Computed values

LDA gives wurtzite BP in P63mc an average electron effective mass of 0.34 mₑ. In the lab, BP (zincblende, F-43m) shows an electron mass of 0.67 m_e (300 K).
revPBE gives Si$_2$P$_2$O in Cmc2$_1$, No. 36 an average electron effective mass of 0.43 mₑ.
mBJ predicts that Na$_4$I$_3$Cl in Pm-3m, No. 221 has an average electron effective mass of 0.38 mₑ.
PBEsol gives delafossite copper gallium oxide an average electron effective mass of 0.47 mₑ.
r²SCAN+rVV10 predicts that NaTlSe$_2$ in R-3m, No. 166 has an average electron effective mass of 0.32 mₑ.
PBE predicts that w-boron arsenide has an average electron effective mass of 0.32 mₑ.
PBE+D3(BJ) gives CuAu-ordered GaAlN$_2$ (+2.4% biaxial strain in the (001) plane) an average electron effective mass of 0.25 mₑ.
PBE+D3(BJ) gives wurtzite cadmium selenide (-3% biaxial strain in the (0001) plane, other dimensions held) an average electron effective mass of 0.07 mₑ. When unstrained CdSe (wurtzite, P63mc) is measured, the electron mass is 0.13 m_e (300 K).
PBE+D3(BJ) predicts that Ga$_2$AlP$_3$ in I-4m2, No. 119 (on the lattice of In2AlP3) has an average electron effective mass of 0.07 mₑ.
PBEsol gives lead metaantimonate (PbSb$_2$O$_6$) in P-31m, No. 162 (+2% biaxial strain in the (0001) plane) an average electron effective mass of 0.43 mₑ.
TASK gives delafossite ScCuO$_2$ in R-3m, No. 166 (+3% biaxial strain in the (10-10) plane) (remark: doubtful) an average electron effective mass of 0.77 mₑ.
r2SCAN predicts that wurtzite ZnS in P63mc (at 5 GPa) has an average electron effective mass of 0.21 mₑ. When ZnS (P63mc) at ambient pressure is measured, the electron mass is 0.28 m_e (experimental value quoted from Madelung's 1992 compilation).
r2SCAN gives beta-cristobalite silica in I-42d, No. 122 (at 2 GPa) an average electron effective mass of 0.53 mₑ. When SiO2 (amorphous) is measured, the electron mass is 0.5 m_e (film, tunnelling effective mass, thermally grown thin oxide, Fowler-Nordheim tunnelling).
r2SCAN predicts that antifluorite Na2S in Fm-3m has an average electron effective mass of 0.31 mₑ.
mBJ predicts that β-silicon carbide (+1% uniaxial strain along [001]) has an average electron effective mass of 0.32 mₑ. Experimentally, unstrained SiC (zincblende, F-43m) has an electron mass of 0.31 m_e.
r2SCAN predicts that GaAl2N3 in I4/mmm (-0.75% biaxial strain in the (100) plane) has an average electron effective mass of 0.50 mₑ.